When Cd0.5Zn0.5S0.5Se0.5 (wurtzite, P63mc) is measured, the band gap is 2.43 eV (film, 300 K, optical transmission). PW91 predicts that CdZnSSe [R3m] has a computed smallest direct gap of 1.024 eV.
DFT-LDA predicts that VZr2N3 [I4/mmm] (remark: not the ground state) has a density of states within about 0.2 eV of the Fermi level of 0.569 states/eV per atom and a largest spin moment on one atom of 0.000 μB.
PET-OMAD-S (machine-learned potential) predicts that cubic perovskite sodium zinc fluoride has a lowest optical phonon at the zone centre (negative if imaginary) of -79.27 cm⁻¹.
SCAN predicts that K [Fm-3m] has a density of states within about 0.2 eV of the Fermi level of 0.718 states/eV per atom and a mean Fermi velocity of 8.553 10⁵ m/s.
AM05 predicts that B2 CoAl [Pm-3m] (remark: doubtful) has a mean Fermi velocity of 3.264 10⁵ m/s.
DFT (PBEsol) gives MgCNi3 [Pm-3m] (+2% biaxial strain in the (001) plane, other dimensions held) a mean distance to the nearest neighbour of 2.063 Å, a shortest distance from C to its first shell of neighbours of 1.886 Å and a longest distance from C to its first shell of neighbours of 1.924 Å.
PET-OMAD-S (machine-learned potential) predicts that Hf2VN3 [P-3m1] has a bulk modulus of 257 GPa.
DFT (PBEsol) predicts that germanium carbide [#166] (under biaxial strain of +1.2% in the (0001) plane) has a transverse speed of sound in a polycrystal of 4.798 km/s and an elastic Debye temperature of 676.4 K.
DFT (PBEsol) predicts that Al3SrBa2Si3H3 [#146] has a density of 3.723 g/cm³, a mean distance to the nearest neighbour of 2.130 Å, a lattice constant a of 7.393 Å, a lattice constant c of 15.00 Å, a mean distance from Sr to its 3 nearest neighbours of 2.448 Å and a mean distance from Ba to its 3 nearest neighbours of 2.569 Å.
DFT (PBEsol) gives BGaAs2 [#115] an elastic Debye temperature of 446.0 K.
PET-OMAD-S (machine-learned potential) predicts that cubic potassium tantalate (under biaxial strain of -1.2% in the (001) plane) has an energy relative to the unstrained cell of 5.653 meV/atom and a mean in-plane stress, positive in tension of -6.149 GPa.
DFT (PBEsol) predicts that K4HBr3 [#221] has an electron effective mass of 0.78 m_e.